DFT results

formula & symmetry & case & observed & theory & remark & calculated bandgap [eV] \\
\hline
B1 MgSe & - & uniaxial strain ∥ [111]: -3%, transverse dimensions constant & unstrained MgSe (zinc blende, F-43m): band gap 4.05 eV (300 K) & RS-DDH & - & 2.62 \\
cubic VFeSb & - & +1% uniaxial strain parallel to [001] & - & GW (G0W0 from PBEsol) & - & 0.43 \\
Ti2N2O & Fmmm & - & - & HISS & - & 2.33 \\
CuYSn & P6_3mc & - & - & MS2 & - & 0.00 \\
SnGeSi3 & R3m & - & - & HSEsol & - & 0.32 \\
InGa2B2As5 & R3m & at p = 3 GPa & - & optB86b-vdW & - & 0.00 \\
Hf3TiCN3 & Pmm2 & - & - & r²SCAN-L & - & 0.00 \\
GaAl3N3P & Amm2 & -0.5% uniaxial strain along [010] & - & mBJ & - & 0.41 \\
LaIrSiC & P4/nmm & - & - & LAK & - & 0.00 \\
BaWF6 & Fm-3m & +1% uniaxial strain along [001] & - & vdW-DF3-opt1 & - & 0.00 \\
LaAl2B2 & P-3m1 & in the unit cell of LaAl2C2 & - & vdW-DF-cx & - & 0.00 \\
IrCuAl6 & P4/mmm & - & - & M06-SX & - & 0.00 \\
RbCd4P2As & R-3m & +1.5% biaxial strain in the (0001) plane & - & DFT-LDA & - & 0.00 \\
Ti3Se & Cmcm & - & - & optPBE-vdW & - & 0.00 \\
ZrAl2 & P6/mmm & uniaxial strain ∥ [1-100]: -4.5%, transverse dimensions constant & unstrained ZrAl2 (P63/mmc): band gap 0 eV (a metal, no gap) & HSEsol & - & 0.00 \\
cubic Hf3N4 & - & - & band gap 1.8 eV (at an unstated temperature, by x-ray absorption and emission) & DFT-LDA & - & 0.90 \\
ScBiS3 & R3c & +1.6% uniaxial strain parallel to [1-100] & - & DFT-LDA & - & 1.51 \\
Fe5Ni & P4/mmm & -3% uniaxial strain parallel to [001] & - & LDA+SOC & not the ground state & 0.00 \\
AgSbO2 & Pnma & - & - & HSE & - & 2.12 \\
AgTlS & P3m1 & in the unit cell of KTlS & - & QSGW & - & 1.50 \\
Mo2AlC & R-3m & - & - & r²SCAN+SOC & - & 0.00 \\
Nb5Re & P4/mmm & - & - & r²SCAN+rVV10 & - & 0.00 \\
BeZn2Se3 & P3m1 & in the unit cell of BeZn2S3 & - & r²SCAN & - & 2.54 \\
Nb4VCrC2N4 & Cm & biaxially strained by +3% in the (100) plane, cell otherwise fixed & - & r²SCAN+SOC & - & 0.00 \\